{"compound": "rhombohedral Ga6AlN3Sb4", "space_group": "R3m", "method": "r²SCAN", "mean atomic volume [Å³ per atom]": 21}
{"compound": "monoclinic Li2PbSnS2Se2", "space_group": "P2", "system": "P2 configuration, 44% heteroatomic pairs", "method": "HSE", "mean atomic volume [Å³ per atom]": 24}
{"compound": "tetragonal TiPt8", "space_group": "I4/mmm", "system": "uniaxially strained by -3% along [110]", "method": "MEAM (force field)", "mean atomic volume [Å³ per atom]": 15, "experiment": "unstrained TiPt8 (I4/mmm): volume 14.96 Å³/atom (diffraction)"}
{"compound": "Zn3Se2Te", "space_group": "I-4m2", "system": "+3% uniaxial strain along [100]", "method": "HSE", "mean atomic volume [Å³ per atom]": 25}